DFT (r2SCAN) gives HgGaAlS3Se [P1] (-3% biaxial strain in the (010) plane) a lattice constant a of 5.453 Å, a lattice constant b of 5.814 Å, a lattice constant c of 6.283 Å, a density of 4.911 g/cm³, a mean distance to the nearest neighbour of 2.315 Å and a shortest distance from Hg to its first shell of neighbours of 2.547 Å. DFT (PBEsol) gives chalcopyrite MgSiAs2 [I-42d] a lattice constant a of 5.937 Å, a lattice constant c of 10.62 Å, a density of 3.590 g/cm³ and a mean distance to the nearest neighbour of 2.425 Å. In the lab, it shows a = 5.908, c = 10.6 Å. hybrid DFT (HSE06) predicts that BaCaAs2 [P-6m2] (+1% uniaxial strain along [1-100]) has a lattice constant a of 4.811 Å, a lattice constant c of 6.359 Å, a density of 4.292 g/cm³, a mean distance to the nearest neighbour of 2.863 Å, a shortest distance from As to its first shell of neighbours of 2.526 Å and a longest distance from As to its first shell of neighbours of 2.526 Å. DFT (PBEsol) gives SrWO4 [P2/c] a lattice constant a of 5.369 Å, a lattice constant b of 5.783 Å, a lattice constant c of 5.332 Å, a density of 6.754 g/cm³, a mean distance to the nearest neighbour of 1.932 Å and a β of the conventional cell of 94.84 °. Measurements on SrWO4 (scheelite, I41/a) find a density of 6.35 g/cm³ (calculated from X-ray cell).